When InWN3 [No. 11] is calculated with DFT (PBEsol), the calculated electronic band gap is 1.15 eV. When CaAgCu4 [F-43m] is calculated with PET-MAD-S 1.6 (machine-learned potential), the longitudinal wave speed c_L in a polycrystal is 4.176 km s⁻¹, the transverse wave speed c_T in a polycrystalline solid is 2.254 km s⁻¹ and the Debye temperature derived from elastic moduli is 304.1 K. When lithium aluminum tetrafluoride [No. 65] is calculated with r2SCAN meta-GGA (remark: doubtful: two programs disagree under PBEsol), the b is 6.577 angstrom. We ran r2SCAN meta-GGA on Y2InGa [No. 38] and found that its ΔH_f is -0.68 eV per atom. When kesterite-type copper zinc tin sulfide is calculated with DFT (PBEsol) (remark: without LO-TO splitting), the top zone-centre optical mode is 339 1/cm. Experiment gives Cu2ZnSnS4 (I-4) a highest zone-centre phonon of 352 cm⁻¹ (single crystal, polarised Raman scattering). We ran DFT-LDA on RaInO6I [No. 149] and found that its volume is 16.2 Å3/atom. We ran DFT (PBEsol) on Ta2MoPd [No. 225] and found that its min. optical phonon freq. at Γ (imag. as negative) is 127.3 1/cm. When TaZn2Si [No. 123] is calculated with HSE06 hybrid DFT, the C13 is 119.2 GPa, the C33 is 160.8 GPa, the C44 is 75.47 GPa, the polycrystalline Poisson's ratio ν (Hill average) is 0.312, the longitudinal wave speed c_L in a polycrystal is 4.826 km s⁻¹ and the transverse wave speed c_T in a polycrystalline solid is 2.521 km s⁻¹.